Li2NbSbO6 in R3; PBE0@PBE; computed band gap: 5.2 eV
fluorite-type tin dioxide in Fm3̄m; LDA (remark: doubtful); elastic constant C12: 68.98 GPa; Poisson's ratio (Hill average): 0.358; vs measured: SnO2 (P42/mnm): Poisson's ratio 0.29 (single crystal, Voigt-Reuss-Hill average of ultrasonic elastic constants)
Nd₂Eu₃Sb₃ in P6₃/mcm; PBE+U; formation energy: -1.0 eV/atom
In3AlB2N6 in Cm, at 5 GPa; r2SCAN; volume: 11 Å³/atom
TaNbO5 in Pmm2, -3% uniaxial strain along [001], other dimensions held; PET-OMAD-S (machine-learned potential); energy relative to the unstrained cell: 16.21 meV/atom; uniaxial stress, positive in tension: -13.84 GPa
Sn₂Si₂SO₇ in Cm; PBE; formation energy: -1.7 eV/atom
NbMoGe2Si2 in F222, -1.5% uniaxial strain along [100]; PBE; volume: 15 Å³/atom
Ni₂CoCrB₄ in Pm, -0.75% (001) biaxial strain; PBEsol; computed band gap: 0.0 eV
YBiO₂Te in I4mm, uniaxial strain ε = +2.4% along [100]; PBE+D3(BJ) (remark: without LO-TO splitting); highest zone-center phonon frequency: 458 cm-1
ordered Ga₀.₆₂₅Al₀.₃₇₅Se in P3m1, +2% (0001) biaxial strain; r2SCAN+D3(BJ); hole mass (harmonic mean over directions): 0.385 m_e; energy relative to the unstrained cell: 7.345 meV/atom; mean in-plane stress, positive in tension: 2.314 GPa
ordered AlTe₀.₂₅Se₀.₂₅S₀.₅ in P3m1; r2SCAN+D3(BJ); computed smallest direct gap: 1.687 eV
TiTaNb2Ru4 in Amm2; r2SCAN; formation energy: -0.4 eV/atom